Simulation summary

compound; space group; system; method; remark; result; experiment
tetragonal La2ZnBi4; P-4m2; -; r2SCAN; -; "ρ 9.03 g/cm^3; energy above the lowest-energy combination of other phases -6 meV atom⁻¹; E_coh 3.40 eV/atom; DOS at E_F 0.31 per eV per atom"; -
orthorhombic Ca5PN5; Pbcm; -; r2SCAN; -; volume 14.5 Å³/atom; -
orthorhombic Sr2ScGaO5; -; -; r²SCAN+rVV10; -; "modulus of rigidity (G) 64 GPa; Young modulus 164 GPa"; -
rhombohedral La2Te; R-3m; -; PBEsol; -; volume 36.8 Å³/atom; -
KNbOI4; C2; -; G₀W₀@r²SCAN; -; "fast impact-ionisation onset E_onset (electrons, G0W0) 7.73 eV; computed G₀W₀ QP energy gap taken as input to the ionization rates 2.58 eV; hole energy at the onset of rapid impact ionization from G₀W₀ 11.6 eV; hot-electron lifetime 15 eV above the conduction band edge (G0W0) 1.02 fs"; -
rhombohedral Na12LiTl6; R-3; -; r²SCAN+rVV10, from the Fermi surface; -; average plasma frequency 2.28 eV; -
ZnBe3Te4; P-43m; (110) surface; r²SCAN+rVV10; -; surface energy γ 0.53 J m⁻²; -
monoclinic Zn3CoFe8O16; Cm; -; r²SCAN+U; -; "modulus of rigidity (G) 73 GPa; Young modulus 194 GPa"; -
Ba2O(SeO4); C2/m; gap: HSE06, wavelength: 589, thickness: 500; r²SCAN with independent particles and HSE06's gap, where absorption reaches 1 per μm; 0.59 eV above the gap; threshold energy hν for an absorption coefficient of 1 per micron 4.61 eV; -
hexagonal dilithium peroxide; P63/mmc; -; Boltzmann equation in r²SCAN; -; "coherence fraction κ_C/(κ_P + κ_C) at 300 K from r2SCAN BTE calculations 8.05 %; κ_L anisotropy (max/min) at 300 K from the r²SCAN phonon BTE 1.29; 300 K lattice thermal conductivity (LTC) in the lowest-κ direction from r2SCAN Boltzmann transport calculations 5.67 W/(m·K); average relative linewidth ⟨Γ/ω⟩ at 300 K from the r2SCAN phonon Boltzmann equation 3.99 %; orientation-averaged phonon thermal conductivity at 300 K from r²SCAN Boltzmann transport calculations 6.77 W/(m·K); mean phonon thermal conductivity κ_ph at 300 K and 20 nm grain size calculated with the r2SCAN functional 4.93 W/(m·K)"; -
tetragonal Fe5AlSi4(112) slab; P4/mmm; spin polarization neglected; r2SCAN; -; surface energy γ 2.63 J m⁻²; -
γ-trimeric sulfur trioxide; Pna21; -; r²SCAN+rVV10; -; volume 13.5 Å³/atom; volume 14.34 Å³/atom (diffraction)